Calculated properties

crystal	space group	case	method	remark	work function [eV]	measured
Ba-In compound BaIn₄	-	(100)-oriented film, about 7 Å thick, with Mg for the outermost In	DFT-PBEsol	-	3.38	-
CaF2-type cobalt disilicide(110) slab	-	5.6 Å film	DFT-r2SCAN	-	4.95	CoSi2 (Fm-3m): work function 4.62 eV (polycrystal)
rhombohedral lithium molybdenum carbide (LiMoC₂)	R-3m	(11-20) surface plane, 4.6 Å film	DFT-PBEsol	-	4.76	-
Ag2CuSn	Pmn21	(100) surface, 6.9 Å film	DFT-r2SCAN	-	4.48	-
hexagonal niobium telluride (Nb₃Te₄)	P6₃/m	(0001) surface plane, 3.7 Å film	DFT-PBE	-	4.27	-
CoPd	R-3m	(11-20) surface, 6.7 Å film	DFT (LDA)	-	4.58	-
rhombohedral Co-Mn compound CoMn(10-10) slab	R-3m	3.5 Å film	DFT-PBEsol	doubtful	4.81	-
Ti4O5	I4/m	(100) surface, 13.3 Å film	DFT-PBE	-	2.61	-
SiWO4	Cmmm	(100) surface, 12.7 Å film	DFT (LDA)	-	5.69	-
MnTe	P63/mmc	(11-20) surface, 8.3 Å film	DFT-PBEsol	not the ground state	4.46	MnTe (P63mc): work function 4.2 eV (film, UPS)
CoB	Pnma	(001) surface, 7.8 Å film	DFT-PBEsol	-	5.16	-
L10 PdPt	P4/mmm	(110) surface, 13.6 Å film	DFT-PBEsol	-	5.55	-
Ru-Al compound Ru₂Al₃	-	(001)-oriented film, about 7 Å thick, with Cu for the outermost Al	DFT (LDA)	-	5.13	-
ZrTiC2	R-3m	(11-20) surface, 9.6 Å film	DFT-r2SCAN	-	3.43	-
orthorhombic zirconium nickel silicide (ZrNiSi₂)	Pmn2₁	(100) surface plane, 7.7 Å film	DFT-PBE	-	4.02	-
trigonal HfTe₂ (hafnium ditelluride)	P-3m1	2D form, 5 layers	DFT (LDA)	-	5.03	-
L11 NiCu(10-10) slab	-	5.7 Å film	DFT (LDA)	-	5.13	-
orthorhombic Nb₂AsP(100) slab	Imm2	10.2 Å film	DFT-PBE	-	4.57	-
RhCo	P-6m2	(11-20) surface, 5.3 Å film	revPBE	-	4.03	-
corundum-type titanium(III) oxide(0001) slab	R-3c	7.0 Å film	DFT-PBE	-	3.16	Ti2O3 (R-3c): work function 3.9 eV (single crystal, (10-12) face, UHV cleaved)
monoclinic tantalum tin selenide (TaSnSe₄)	C2/m	2D form, 1 layer	DFT-PBE	-	5.40	-
InPb	-	(010) film, about 10 Å thick ({110} on the underlying cubic axes), with Mg for the outermost In	DFT-PBEsol	-	3.72	-
SnGeS2TeSe	-	sheet	rev-vdW-DF2	doubtful	5.66	-
C40 chromium disilicide(0001) slab	-	4.2 Å film	LAK	doubtful	4.29	CrSi2 (P6222): work function 3.7 eV